ordered Zn0.25Cd0.75O2 (R-3) by r²SCAN+rVV10 => volume 11.6 Å³/atom
YScGe2O7 (C2) by HSE06 hybrid DFT => volume 13.1 Å³/atom
Li2HgI4 (I-42m), at 0.5 GPa by PET-MAD-S 1.6 (machine-learned potential) => volume 35.5 Å³/atom
CuSnF6 (P-1), -1.5% uniaxial strain along [010] by r2SCAN meta-GGA => volume 13.0 Å³/atom; vs experimental value: unstrained CuSnF6 (P-1): volume = 13.44 Å³/atom (diffraction)